Ba₄LaAsS₄ in I4/m, neutral S vacancy, S-rich by r²SCAN+rVV10 → formation energy 4.8 eV
Li₆Nb₅WOF₃₅ in P1 by r²SCAN+rVV10 → volumetric mass density 4.07 g/cm3, energy relative to the most stable decomposition products 28 meV atom⁻¹, cohesive energy per atom 5.06 eV/atom
AlGeAsO₆ in P4₂nm by r²SCAN+rVV10 → shear modulus 159 GPa, E-modulus 394 GPa
Zr3Os2Cd2 in I4/mmm by DFT-PBEsol → E_f -0.3 eV/atom
Cs2Cu3Au3S4 in P-3m1, (11-20) surface by r²SCAN+rVV10 → surface formation energy 0.4 J/m2
Ta₂S in Pbcm by DFT-r2SCAN → atomic volume 18 Å³ per atom; vs measured: volume 17.35 Å³/atom (diffraction)
Ga₁₁AlO₁₈ in P3 by DFT-r2SCAN → volumetric mass density 6.27 g/cm3, energy relative to the most stable decomposition products 19 meV atom⁻¹, cohesive energy per atom 5.03 eV/atom
Li₂Cu₂Mg₂PH₄Br₉ in P1 by DFT-HSE06 → calculated minimum direct band gap 3.81 eV
Mn2Pd5Pb in C2/m by DFT-r2SCAN → atomic volume 16 Å³ per atom
Ni₅Cu₁₀C₂ in P3m1 by DFT-r2SCAN → atomic volume 11 Å³ per atom
CsRuIr₂As₃ (001) surface in F222 by DFT-r2SCAN → WF 1.5 eV
K₂GaAlTe₄ (110) surface in I4̄2m by r²SCAN+rVV10 → VBM depth below vacuum 3.3 eV
Pb₂Sb₃O₉Cl (0001) surface in R3̄ by r²SCAN+rVV10 → semi-local DFT ionization potential (IP) 7.75 eV, electron affinity (semilocal DFT) 4.84 eV
WAs₂O₇ in C2 by r²SCAN+U → atomic volume 14 Å³ per atom
NaSr2Ru2Si2 in I4/mmm by DFT-r2SCAN → mean specific surface energy of the Wulff polyhedron 0.57 J/m2, dominant facet family's share of the equilibrium crystal shape (ECS) area 58 %, flatness of the Wulff construction 3.8, elongation of the crystal's equilibrium form 1, ECS sphericity 0.71, formation energy of a 5 nm nanoparticle -0.407 eV/atom
ThNi2Ir3 in P6/mmm, (11-21) surface, no spin by DFT-r2SCAN → surface formation energy 2.3 J/m2